Calculated properties

MgTi2Au3 (P4/mmm)
functional: PBEsol+SOC
remark: doubtful
magnetic moment per atom: 0.26 Bohr magnetons per atom

orthorhombic Au₂GeTe₃ (Cmc2₁, No. 36)
functional: r2SCAN+D3(BJ)
remark: doubtful: the cells may differ in a second way, such as a distortion that only some of them made, so their differences needn't come from the stated change
density: 7.860 g cm⁻³
average nearest-neighbour interatomic distance: 2.641 Å
length of lattice vector a: 13.10 Å
lattice constant b: 7.571 Å
lattice parameter c: 7.239 Å
average of the 4 shortest interatomic distances from the Ge site: 2.644 Å

CdZn3S3Se (R3m), +4.5% shear strain between [0001] and [11-20]
functional: r²SCAN
strain-induced change in total energy: 3.104 meV per atom
shear stress: 1.016 GPa

orthorhombic tridymite (SiO₂) (C222₁, No. 20), under 3 GPa
functional: HSE
theoretical minimum direct band gap: 7.691 eV
experiment: SiO2 (P42/mnm) at ambient pressure: optical gap 8.75 eV (single crystal, 290 K, optical absorption threshold)

D019 MoRh₃ (P6₃/mmc, No. 194)
functional: DFT-LDA
D(E) averaged from about 0.2 eV below to about 0.2 eV above E_F: 0.817 states/eV per atom

monoclinic PbSi₄GeC₄ (Cm, No. 8)
functional: optB88-vdW
D(E) averaged from about 0.2 eV below to about 0.2 eV above E_F: 0.114 states/eV per atom

spinel MgV2O4 (Fd-3m), +1.6% uniaxial strain along [001]
functional: r2SCAN+rVV10
remark: not the ground state
D(E) averaged from about 0.4 eV below to about 0.4 eV above E_F: 0.499 states/eV per atom
spin polarisation of the electronic states near the Fermi level: 99.49 %
largest on-site spin moment: 1.641 Bohr magnetons
strain-induced change in total energy: 0.486 meV per atom
σ_uniaxial (tensile > 0): 1.074 GPa
experiment: MgV2O4 (Fd-3m): ordered moment 0.47 μB (for V, the component along c, at a low temperature, by neutron diffraction, on a single crystal)

tetragonal Ga₂SeI₄ (I4/mmm, No. 139)
functional: GGA-PBEsol
mean atomic volume: 34.3 Å3/atom